Calculated properties

| Crystal | Symmetry | Theory | Result | experiment |
|---|---|---|---|---|
| Ag4F3 | Amm2 | DFT (r2SCAN) | cell volume per atom 14.5 Å³/atom | - |
| titanium tin nitride (Ti2SnN) | R3m | DFT (r2SCAN) | Ti 3d PDOS at E_F (states/eV/Ti atom) 0.91; Sn 5s PDOS at E_F (states/eV/Sn atom) 0.023; Sn 5p PDOS at E_F (states/eV/Sn atom) 0.16; N 2p PDOS at E_F (states/eV/N atom) 0.071 | - |
| potassium strontium bromide (KSrBr3) | R-3 | r2SCAN+rVV10 | main component V_zz of the EFG tensor at K 0.46 ×10²¹ V/m²; K-site field-gradient asymmetry parameter 0.00; K NQCC (absolute value) 0.668 MHz; frequency of the uppermost K NQR line 0.334 MHz; main component V_zz of the EFG tensor at Sr 0.60 ×10²¹ V/m²; Sr-site field-gradient asymmetry parameter 0.00 | - |
| Li1 Na1 Po1 | P4/nmm | r2SCAN+rVV10 | number of electrons in occupied 6p states per Po atom 5.3; occupied Po 6p band center relative to the valence band maximum -1.39 eV | - |
| cesium copper uranium sulfide (Cs2Cu2US4) | C2/m | r2SCAN+rVV10 | E(VB) − E(VB−1) in the spin channel of the valence-band maximum 0.37 eV | - |
| As1 La8 P3 Se4 | R-3m | r2SCAN+rVV10 | shear modulus μ 42.9 GPa; Young's modulus (Y) 108 GPa; Poisson's ratio 0.26; density 5.89 g/cc; bulk modulus 75.9 GPa; universal anisotropy factor A_U 1.4 | - |
| sodium yttrium cobalt fluoride (NaYCo2F8) | Cmmm | r2SCAN+U shifted to the HSE06 gap | energy at which direct absorption first reaches 1 per micrometre 6.28 eV; computed energy difference ΔE (absorption onset minus band gap) 1.24 eV; energy at which direct absorption first reaches 10 per micrometre 7.35 eV; 589 nm absorption coefficient due to k-conserving transitions 0.00 per μm; ideal solar cell efficiency for a 0.5 μm thick absorber with direct absorption only 0.0 % | - |
| strontium tin selenide (SrSnSe3) | Pnma | r2SCAN+rVV10 | main component V_zz of the EFG tensor at Sr -2.72 ×10²¹ V/m²; Sr-site field-gradient asymmetry parameter 0.69; Sr NQCC (absolute value) 20.1 MHz; frequency of the uppermost Sr NQR line 3.21 MHz; main component V_zz of the EFG tensor at Sn -4.37 ×10²¹ V/m²; Sn-site field-gradient asymmetry parameter 0.64 | - |
| B1 F9 Ge3 | P2_1/c | r2SCAN+rVV10 | m_e* 5.70 m₀ | - |
| ScTiSb | P4/nmm | DFT (r2SCAN) | maximum local spin magnetic moment μ_spin within a sphere 0.67 μB | - |
| Au6 Ge2 Si1 Sr3 | P-3m1 | DFT (r2SCAN) | Im ε_inter at ħω = 3 eV 13; Im ε_inter at ħω = 5 eV 4.1 | - |
| rubidium gallium hydride (Rb8Ga5H15) | Fd-3 | DFT (r2SCAN) | cell volume per atom 20.6 Å³/atom | volume 21.03 Å³/atom (298 K, diffraction) |
| C11H12O2 | P-1 | hybrid DFT (HSE06) | computed E_gap 4.11 eV | - |
| yttrium magnesium titanium nitride (Y2MgTiN) | P4/mmm | DFT (r2SCAN) | Y 4d PDOS at E_F (states/eV/Y atom) 0.76; Ti 3d PDOS at E_F (states/eV/Ti atom) 1.07; N 2p PDOS at E_F (states/eV/N atom) 0.037 | - |
| Ca2PtGaO6 | P21/c | DFT (r2SCAN) | shear modulus μ 75.5 GPa; Young's modulus (Y) 199 GPa; Poisson's ratio 0.32; density 6.52 g/cc; bulk modulus 180 GPa; universal anisotropy factor A_U 0.14 | - |
| La2GaGe3 | Fmmm | DFT (r2SCAN) | ρλ figure of merit along the worst transport axis 23.6 ×10⁻¹⁶ Ω m² | - |